[PET-MAD-S 1.6 (machine-learned potential)] Sn₅C₃Ge₂ in P3m1, #156 (remark: without LO-TO splitting): highest optical phonon frequency at Γ = 596 1/cm
[PBEsol] AgLuKFrCl₆ in F4̄3m, #216: lowest q = 0 optical phonon frequency ν_opt (minus sign if imaginary) = -44.93 1/cm, ε∞ (isotropic average) = 3.302, lowest photon energy hν with α ≥ 10 μm⁻¹ = 4.375 eV, reflectance (589 nm) = 10.41 %, index of refraction at 589 nm = 1.952, extinction coefficient k at 589 nm = 0.000
[PBEsol] In₆AuNiCoPd in Pm, #6, (001)-plane biaxial strain: -3% (remark: doubtful): energy relative to the unstrained structure = 19.31 meV per atom
[GLLB-SC] C28H26Si2 in P-1: computed smallest direct gap = 1.746 eV
[mBEEF] LaMn₂ intermetallic in Fd3̄m, #227 (remark: not the ground state): N(E) within ~0.2 eV of EF = 1.323 states/eV per atom, spin polarization P close to the Fermi level = -39.03 %, max. atomic spin moment ms = 3.811 Bohr magnetons
[HSE12s] Au2ZnGa3 in Pn-3m: computed band-gap energy = 0.0 eV
[PBEsol] MnCo2In in Fm-3m: cell volume per atom = 13 A^3/atom
[PBEsol+DMFT] W₂NiAl₃ intermetallic in R3̄m, #166: largest persistent d-electron local moment in the paramagnet = 0.010 Bohr magnetons, max. instantaneous d moment = 0.957 Bohr magnetons, quasiparticle mass enhancement factor m*/mb = 1.035
[TM] Ga₂B₂As₃Sb in P3m1, #156: N(E) within ~0.2 eV of EF = 0.172 states/eV per atom
[PET-MAD-S 1.6 (machine-learned potential)] InSc₂Al₄N₇ (indium scandium aluminum nitride) in R3m, #160: lowest q = 0 optical phonon frequency ν_opt (minus sign if imaginary) = 53.20 1/cm
[OFR2] MoCo₃ intermetallic in P6̄m2, #187: ΔEf = 0.2 eV atom⁻¹; vs measured: MoCo3 (P63/mmc): formation enthalpy = -21.2 kJ/mol (298 K, solid-electrolyte emf data)
[SevenNet-0 (machine-learned potential)] BaLaAuTe3 in Cmcm: ΔEf = -1.4 eV atom⁻¹
[PBEsol] TiMgP₂O₈ in C2/m, #12 (remark: doubtful): hole eff. mass (directional harmonic avg.) = 2.384 mₑ
[EAM (force field)] NiAg₇ intermetallic in I4/mmm, #139: C44 = 51.71 GPa, νH = 0.358, longitudinal wave speed cL in a polycrystal = 3.924 km s⁻¹, transverse acoustic velocity vT in polycrystalline form = 1.844 km s⁻¹, θD^el = 242.8 K
[PET-OMAD-S (machine-learned potential)] Ba₂ZnP₂ (barium zinc phosphide) in Cmc2₁, #36: incompressibility = 36 GPa
[HSE06] Mg₃La₄Ge (magnesium lanthanum germanide) in P4/mmm, #123, (110)-plane biaxial strain: +0.5%: computed band-gap energy = 0.0 eV
[HSE06] SrSnN2O8 in C2/m: mass density = 4.281 g/cm^3, average nearest-neighbor distance ⟨dNN⟩ = 1.513 Å, lattice constant a = 7.632 Å, lattice constant b = 4.893 Å, unit-cell edge length c = 7.566 Å, angle β between the conventional lattice vectors a and c = 95.77 °
[HSE06] Co in Fm3̄m, #225, -1% axial strain in the [001] direction: net magnetization = 1.8 μB/atom; vs measured: unstrained Co (fcc, Fm-3m): saturation moment per atom = 1.7 μB (approximate value)
[rev-vdW-DF2] Zr₂Ti₂S₇Se in P3m1, #156: cell volume per atom = 21 A^3/atom
[N12] In₅GaAs₃Sb₃ in Pmm2, #25, +3.6% axial strain in the [100] direction: energy relative to the unstrained structure = 7.513 meV per atom, σ (uniaxial, tension positive) = 2.174 GPa
[LDA] Ta₄Mo₃Ir intermetallic in Pmmm, #47, (001)-plane biaxial strain: +1.6%: N(E) within ~0.2 eV of EF = 0.574 states/eV per atom
[HSE06] CuGa₂Te₄ (copper gallium telluride) in Aem2, #39: computed band-gap energy = 0.0 eV
[LDA] NiCuIn₂ intermetallic in P6̄m2, #187: N(E) within ~0.2 eV of EF = 0.520 states/eV per atom
[LDA] RuIr₃ intermetallic in Pm3̄m, #221, keeping the ZrIr₃ lattice: N(E) within ~0.2 eV of EF = 1.099 states/eV per atom, average Fermi velocity = 5.896 10⁵ m/s
[LDA] Li₂O (lithium oxide) in P4₂/mnm, #136: C13 = 41.10 GPa, C33 = 197.7 GPa, C44 = 59.99 GPa, νH = 0.310
[r2SCAN+rVV10] Al₂B₃N₃As₂ in R3m, #160: N(E) within ~0.2 eV of EF = 0.118 states/eV per atom
[r²SCAN] PbHgCu₂Se₂Te₂ in C2, #5: mean distance between the lead site and the 4 closest atoms = 2.834 Å
[PBEsol] Fe₂PtNiN (iron platinum nickel nitride) in P4/mmm, #123 (remark: without LO-TO splitting): highest optical phonon frequency at Γ = 629 1/cm
[LDA] In2GaSe2S in P3m1, at 1 GPa (remark: doubtful: the cell may not be fully relaxed): computed smallest direct gap = 0.472 eV
[Stillinger-Weber (force field)] WS₂ (tungsten sulfide), 2D slab (remark: without LO-TO splitting): highest optical phonon frequency at Γ = 486 1/cm
[PET-OMat-S (machine-learned potential)] Ba6SbP5 in P31m: polycrystalline shear modulus in the Voigt-Reuss-Hill approximation = 13.55 GPa, Hill-averaged Young's modulus = 35.66 GPa, C11 = 51.37 GPa, C12 = 28.77 GPa, C13 = 21.09 GPa, C33 = 47.88 GPa
[PBEsol+U] PbTiO₃ (lead titanium oxide) in Amm2, #38: conduction-band effective mass = 0.91 mₑ